Simulation summary

When tetragonal ZrWAl6 (space group P4/mmm) is calculated with EAM (force field) (remark: doubtful: it relaxed to a cell whose proportions differ from the given one's by over 8%), the elastic constant C44 is 15.72 GPa, the Poisson's ratio (Hill average) is 0.427, the longitudinal speed of sound in a polycrystal is 4.429 km/s, the transverse speed of sound in a polycrystal is 1.580 km/s and the elastic Debye temperature is 205.7 K. When tetragonal Ti2VC2N (space group I4mm) is calculated with DFT-PBEsol, the formation energy is -1.12 eV per atom. When zincblende BN (at 4 GPa) is calculated with GFN1-xTB (tight binding), the hole mass (harmonic mean over directions) is 0.741 m_e. When orthorhombic HGaO2 (space group Pnnm) (on the lattice of HAlO2) is calculated with hybrid DFT (HSE06), the computed smallest direct gap is 6.679 eV. Experiment gives HGaO2 (Pnma) a band gap of 5.27 eV (film). We ran PBE+D3(BJ) on hexagonal BaAlGe (space group P-6m2) and found that its bulk modulus is 46 GPa. When tetragonal ordered PtGe0.5Si0.5 (space group P4/mmm) is calculated with DFT-PBEsol (remark: without LO-TO splitting), the highest zone-center phonon is 321 cm⁻¹. When rhombohedral TlYSe2 (space group R-3m) is calculated with DFT-PBEsol, the shear modulus (Hill average) is 26.10 GPa, the Young's modulus (Hill average) is 65.59 GPa, the elastic constant C11 is 78.84 GPa, the elastic constant C12 is 22.51 GPa and the elastic constant C13 is 30.91 GPa. We ran PET-OMat-S (machine-learned potential) on cubic AgCuAl2 (space group Fm-3m) and found that its lowest optical phonon at the zone centre (negative if imaginary) is 85.79 cm⁻¹. When tetragonal TiAgAl2 (space group P4/mmm) is calculated with PET-MAD-S 1.6 (machine-learned potential), the bulk modulus is 90 GPa. We ran GFN1-xTB (tight binding) on alpha-Sn (space group Fd-3m) (-0.8% uniaxial strain along [110]) and found that its energy relative to the unstrained cell is 0.413 meV/atom and its uniaxial stress, positive in tension is -0.459 GPa. We ran rSCAN on GaBP2 (space group P-4m2) and found that its electron effective mass is 0.26 electron masses. We ran WC on tetragonal TiNbRu2 (space group P4/mmm) and found that its density of states within about 0.2 eV of the Fermi level is 0.759 states/eV per atom and its mean Fermi velocity is 3.488 10⁵ m/s. When rhombohedral WNbC (space group R3m) is calculated with DFT-PBEsol (remark: without LO-TO splitting), the highest zone-center phonon is 680 cm⁻¹. We ran DFT (r2SCAN) on A15 Mo3Ga (space group Pm-3n) and found that its formation energy is -0.19 eV per atom. Experiment gives Mo3Ga (Pm-3n) a formation enthalpy of -66.4 kJ/mol (powder, high-temperature direct synthesis calorimetry). We ran DFT-PBEsol on trigonal ZnSiN2 (space group P3m1) and found that its elastic Debye temperature is 670.8 K. We ran DFT-PBEsol on InGaN2 (space group P3m1) and found that its computed smallest direct gap is 0.302 eV. When In0.5Ga0.5N (alloy, wurtzite, P63mc) is measured, the band gap is 1.75 eV (film, 295 K, optical absorption).